With GGA-PBEsol, we obtain for cubic germanium telluride a volume of 25.8 Å³/atom. Experimentally, it has a volume of 27.16 Å³/atom (diffraction).
Calculations on ordered Cd0.5Hg0.5S (P-4m2) with PBEsol+D3(BJ) yield a volume of 24.4 Å³/atom.
Calculations on In2GaN3 (P-3m1) (+1.5% equibiaxial strain in (10-10)) with PET-OMAD-S (machine-learned potential) yield a lowest optical phonon at the zone centre (negative if imaginary) of -43.69 cm⁻¹.
With EAM (force field), we obtain for MgPb (Pmma) (-1.5% equibiaxial strain in (001)) (remark: doubtful: it relaxed to a cell whose proportions differ from the given one's by over 8%) a lowest optical phonon at the zone centre (negative if imaginary) of 37.97 cm⁻¹.
Calculations on BiVSe4 (P21/m) (starting from the P21 structure) with LDA yield a computed smallest direct gap of 0.712 eV.
Calculations on t-hafnium oxide with GGA-PBE yield a lowest optical phonon at the zone centre (negative if imaginary) of 54.64 cm⁻¹.
Calculations on MnPtGa (P63/mmc) with optB86b-vdW yield a volume of 14.5 Å³/atom. Experiment gives it a volume of 15.08 Å³/atom (diffraction).
With MACE-MPA-0 (machine-learned potential), we obtain for alpha-quartz germanium dioxide (P3221) an elastic constant C44 of 32.02 GPa, a Poisson's ratio (Hill average) of 0.239, a longitudinal speed of sound in a polycrystal of 4.339 km/s, a transverse speed of sound in a polycrystal of 2.541 km/s and an elastic Debye temperature of 345.1 K. Experimentally, it has a C44 of 37 GPa (single crystal, Brillouin scattering), a longitudinal speed of sound of 4.1 km/s (α-quartz, polycrystal) and a transverse speed of sound of 2.55 km/s (α-quartz, polycrystal). Experimentally, GeO2 (amorphous) has a Poisson's ratio of 0.192 and a Debye temperature of 309 K (low-temperature limit).
Calculations on a 2D sheet of ordered WS1.5Se0.5 with GGA-PBEsol yield a formation energy of -0.83 eV/atom.
Calculations on ordered Ga0.25Al0.75N (P-4m2) (under an applied pressure of 5 GPa) with GGA-PBEsol yield a volume of 10.4 Å³/atom.
Calculations on Ga6P3As2Sb (Cm) (+2% equibiaxial strain in (010)) with GGA-PBEsol yield a volume of 22.9 Å³/atom.
With LDA, we obtain for ordered In0.25Ga0.75Te (P3m1) a formation energy of -0.28 eV/atom.
Calculations on HfZrN2 (P-6m2) with LDA yield a volume of 11.4 Å³/atom.
Calculations on ordered Sc0.5In0.5N (R-3m) (uniaxial [0001] strain of -0.75%) with GGA-PBE yield a lowest optical phonon at the zone centre (negative if imaginary) of 127.8 cm⁻¹ and a mean electronic relative permittivity of 9.222.
Calculations on B1 sodium hydride (+2% equibiaxial strain in (001)) with PET-OMat-S (machine-learned potential) yield a volume of 14.5 Å³/atom. Experiment gives unstrained NaH (Fm-3m) a volume of 14.53 Å³/atom (diffraction).
With GGA-PBEsol, we obtain for HScO2 (Pmn21) a static dielectric constant of 16.0.
Calculations on rock-salt silver chloride (Fm-3m) (+0.8% equibiaxial strain in (111)) with PBE+D3(BJ) yield an energy relative to the unstrained cell of 0.181 meV/atom and a mean in-plane stress, positive in tension of 0.161 GPa.
With PBE+D3(BJ), we obtain for HfSnCl8 (P2) a lattice constant a of 6.193 Å, a lattice constant b of 7.362 Å, a lattice constant c of 6.338 Å, a density of 3.515 g/cm³, a mean distance to the nearest neighbour of 2.394 Å and a β of the conventional cell of 108.3 °.
Calculations on CoNi3Si8 (Cmmm) (+1% uniaxial strain along [001]) with GGA-PBE yield a lattice constant a of 7.652 Å, a lattice constant b of 10.72 Å, a lattice constant c of 3.869 Å, a density of 4.810 g/cm³, a mean distance to the nearest neighbour of 2.325 Å and a shortest distance from Si to its first shell of neighbours of 2.309 Å.
With r²SCAN, we obtain for a 2D sheet of titanium nitride bromide (TiNBr) a computed smallest direct gap of 0.914 eV.
With GGA-PBEsol, we obtain for Ni9Al2Ge (P4/mmm) (+1.5% equibiaxial strain in (100)) a net magnetic moment of 0.12 μB/atom.
Calculations on HfCo5NiGe6 (Cmm2) (at 5 GPa) with r²SCAN yield a density of states within about 0.4 eV of the Fermi level of 0.559 states/eV per atom, a spin polarisation near the Fermi level of 3.49 % and a largest spin moment on one atom of 0.537 μB.
Calculations on Ca2PbBr6 (P-3m1) with SevenNet-0 (machine-learned potential) yield a formation energy of -1.75 eV/atom.
With GGA-PBE, we obtain for palladium monosilicide (PdSi) (Pmmn) a density of states at the Fermi level of 0.244 states/eV per atom and a mean Fermi velocity of 7.286 10⁵ m/s.